Computed values

DFT (r2SCAN) gives VIr$_{3}$ in Pm-3m (at 3 GPa) (remark: without LO-TO splitting) a highest phonon wavenumber at q = 0 (without LO–TO splitting) of 187 cm⁻¹.
PET-MAD-S 1.6 (machine-learned potential) gives KTlSi in P-6m2 (remark: without LO-TO splitting) a highest phonon wavenumber at q = 0 (without LO–TO splitting) of 268 cm⁻¹.
rev-vdW-DF2 gives ZnAl$_{2}$SnO$_{6}$ in P-3m1 (+2.4% biaxial strain in the (0001) plane) (remark: without LO-TO splitting) a highest phonon wavenumber at q = 0 (without LO–TO splitting) of 831 cm⁻¹.
DFT-PBEsol predicts that RbZnLuBr$_{6}$ in P312 (remark: without LO-TO splitting) has a highest phonon wavenumber at q = 0 (without LO–TO splitting) of 184 cm⁻¹.
PET-OMat-S (machine-learned potential) predicts that HfTi$_{2}$N$_{2}$ in Immm (remark: without LO-TO splitting) has a highest phonon wavenumber at q = 0 (without LO–TO splitting) of 582 cm⁻¹.
MACE-MPA-0 (machine-learned potential) gives CdHg$_{2}$In$_{3}$Sb$_{3}$Se$_{3}$ in Cm (remark: without LO-TO splitting) a highest phonon wavenumber at q = 0 (without LO–TO splitting) of 183 cm⁻¹.
DFT (r2SCAN) gives Pt$_{6}$SiGe$_{3}$ in C2/m (+1.6% uniaxial strain along [100], other dimensions held) (remark: without LO-TO splitting) a highest phonon wavenumber at q = 0 (without LO–TO splitting) of 270 cm⁻¹.
DFT-PBEsol predicts that CsIrS2 in P63/mmc (remark: without LO-TO splitting) has a highest phonon wavenumber at q = 0 (without LO–TO splitting) of 338 cm⁻¹.
DFT (LDA) gives CsMgSb in P4/nmm (remark: without LO-TO splitting) a highest phonon wavenumber at q = 0 (without LO–TO splitting) of 266 cm⁻¹.
rVV10 predicts that MnTe2 in P-3m1 (remark: without LO-TO splitting) has a highest phonon wavenumber at q = 0 (without LO–TO splitting) of 218 cm⁻¹. In experiments on MnTe2 (Pa-3), the highest zone-centre phonon is 183 cm⁻¹ (single crystal, polarised Raman scattering).
DFT-PBEsol gives K$_{2}$CuIrH$_{6}$ in P-3m1 (+0.5% biaxial strain in the (0001) plane) (remark: without LO-TO splitting) a highest phonon wavenumber at q = 0 (without LO–TO splitting) of 1953 cm⁻¹.
PET-OMat-S (machine-learned potential) predicts that Cu2GeTe3 in Imm2 (-2.25% uniaxial strain along [001], other dimensions held) (remark: without LO-TO splitting) has a highest phonon wavenumber at q = 0 (without LO–TO splitting) of 214 cm⁻¹.
rVV10 gives Bi4Sb2S3 in P-3m1 (+0.75% biaxial strain in the (0001) plane) (remark: without LO-TO splitting) a highest phonon wavenumber at q = 0 (without LO–TO splitting) of 203 cm⁻¹.
MACE-MPA-0 (machine-learned potential) gives Hf2CoPtGe2 in P3m1 (remark: without LO-TO splitting) a highest phonon wavenumber at q = 0 (without LO–TO splitting) of 221 cm⁻¹.
DFT (r2SCAN) predicts that CaYC$_{4}$ in Cmmm (remark: without LO-TO splitting) has a highest phonon wavenumber at q = 0 (without LO–TO splitting) of 1815 cm⁻¹.
BEEF-vdW gives CaCu$_{2}$Te$_{2}$ in P-3m1 (remark: without LO-TO splitting) a highest phonon wavenumber at q = 0 (without LO–TO splitting) of 173 cm⁻¹.
optPBE-vdW gives Mn$_{2}$GaSi in P4/mmm (remark: without LO-TO splitting) a highest phonon wavenumber at q = 0 (without LO–TO splitting) of 362 cm⁻¹.
DFT-PBEsol predicts that CaLa$_{2}$Li$_{3}$ in P4/mmm (remark: without LO-TO splitting) has a highest phonon wavenumber at q = 0 (without LO–TO splitting) of 300 cm⁻¹.
SevenNet-0 (machine-learned potential) predicts that Sr$_{2}$ZrSnO$_{6}$ in Pm (remark: without LO-TO splitting) has a highest phonon wavenumber at q = 0 (without LO–TO splitting) of 719 cm⁻¹.
DFT-PBEsol predicts that TiHf$_{2}$NbC$_{2}$ in Pm (remark: without LO-TO splitting) has a highest phonon wavenumber at q = 0 (without LO–TO splitting) of 665 cm⁻¹.
MACE-MPA-0 (machine-learned potential) predicts that Hf$_{3}$WN$_{4}$ in Cmmm (remark: without LO-TO splitting) has a highest phonon wavenumber at q = 0 (without LO–TO splitting) of 485 cm⁻¹.
Hartree-Fock gives defect chalcopyrite cadmium aluminum selenide (remark: without LO-TO splitting) a highest phonon wavenumber at q = 0 (without LO–TO splitting) of 381 cm⁻¹.
GFN1-xTB (tight binding) gives SiGe in P3m1 (remark: without LO-TO splitting) a highest phonon wavenumber at q = 0 (without LO–TO splitting) of 434 cm⁻¹. As measured, Si0.5Ge0.5 (diamond-type random alloy, Fd-3m) has a highest zone-centre phonon of 490 cm⁻¹ (film, 300 K, Raman scattering).
SevenNet-0+D3(BJ) (machine-learned potential) gives BaO$_{3}$ in Aea2 (remark: without LO-TO splitting) a highest phonon wavenumber at q = 0 (without LO–TO splitting) of 814 cm⁻¹.
HISS gives Li$_{3}$VTe$_{4}$ in P-43m (remark: without LO-TO splitting) a highest phonon wavenumber at q = 0 (without LO–TO splitting) of 375 cm⁻¹.
DFT-PBEsol predicts that Cu$_{2}$CdTiS$_{2}$Se$_{2}$ in C2 (remark: without LO-TO splitting) has a highest phonon wavenumber at q = 0 (without LO–TO splitting) of 405 cm⁻¹.
DFT (r2SCAN) predicts that B$_{3}$PAsSb in Imm2 (remark: without LO-TO splitting) has a highest phonon wavenumber at q = 0 (without LO–TO splitting) of 731 cm⁻¹.
DFT (LDA) predicts that Zr$_{2}$S in P6$_{3}$/mmc (+1.5% uniaxial strain along [0001]) (remark: without LO-TO splitting) has a highest phonon wavenumber at q = 0 (without LO–TO splitting) of 326 cm⁻¹.
DFT-PBEsol predicts that cesium hexafluorohafnate in P-3m1 (on the lattice of Fr2HfF6) (remark: without LO-TO splitting) has a highest phonon wavenumber at q = 0 (without LO–TO splitting) of 565 cm⁻¹.
DFT-PBEsol predicts that LiHfIrSn in F-43m (remark: without LO-TO splitting) has a highest phonon wavenumber at q = 0 (without LO–TO splitting) of 394 cm⁻¹.
DFT (r2SCAN) gives LaHfSbO6 in P312 (remark: without LO-TO splitting) a highest phonon wavenumber at q = 0 (without LO–TO splitting) of 660 cm⁻¹.
DFT (r2SCAN) predicts that Cs$_{2}$NaTlF$_{6}$ in Fm-3m (remark: without LO-TO splitting) has a highest phonon wavenumber at q = 0 (without LO–TO splitting) of 456 cm⁻¹.